Calculated properties

According to WC, barium indium aluminum telluride (BaInAlTe4) in #125 has a calculated electronic band gap of 0.90 eV. According to LDA, zirconium palladium phosphide (Zr3Pd4P4) in #121 has a mean density of states in a window of roughly ±0.4 eV centred on EF of 0.331 states/eV per atom. According to r2SCAN, strontium copper oxide (Sr2CuO3) in #71 (+2% biaxial (010) strain at constant perpendicular cell length) has a wavenumber of the lowest-lying optical phonon at the Brillouin zone centre (negative if imaginary) of 113.0 cm-1. According to PBEsol, the Mg-Cd-In-Bi compound MgCdInBi in #47 (uniaxial [001] strain of -1.6%) has a cell volume per atom of 24.7 Å^3/atom. According to HSE06+D3(BJ), hafnium titanium telluride (Hf2TiTe6) in #164 has a wavenumber of the lowest-lying optical phonon at the Brillouin zone centre (negative if imaginary) of 27.18 cm-1. At the r2SCAN level, LiSr2NSe in #123 (constrained to the LiSr2NTe lattice) shows a calculated Eg^dir of 0.682 eV. According to PBEsol, HfZn2Ge in P4/mmm has a wavenumber of the lowest-lying optical phonon at the Brillouin zone centre (negative if imaginary) of 108.7 cm-1, a phonon contribution to the basal-plane electrical resistivity at 300 K of 12.06 μΩ cm, an e-ph resistivity at 300 K (I ∥ c) of 14.56 μΩ cm, an electron-phonon mass enhancement parameter λ of 0.460 and an electronic mean free path ℓ at 300 K of 8.668 nm. At the r2SCAN level, ordered Ga0.2Al0.8P in #82 shows a cell parameter a of 8.655 Å, a cell parameter along the c axis of 5.474 Å, a volumetric mass density of 2.693 g/cc, a ⟨dNN⟩ of 2.370 Å and a mean nearest-neighbour (NN) distance of phosphorus for a coordination number of 4 of 2.370 Å. At the HSE06 level, CoAsTe in Pmn21 shows a mean density of states in a window of roughly ±0.2 eV centred on EF of 0.066 states/eV per atom. At the r2SCAN level, RbIO3 in #161 shows a low-frequency dielectric constant of 7.5. At the r2SCAN level, NbAs in I41md (+5.4% shear strain between [100] and [001]) (remark: without LO-TO splitting) shows a highest optical phonon frequency at Γ of 276 cm-1. As measured, unstrained NbAs (body-centred tetragonal, non-centrosymmetric (C4v), I41md) has a highest zone-centre phonon of 275 cm⁻¹ (single crystal, 300 K, Raman spectroscopy). According to MS-PBEl, the Ba-Hf-Bi compound BaHfBi2 in #166 (+1% biaxial strain parallel to (0001)) has a cell volume per atom of 34.2 Å^3/atom.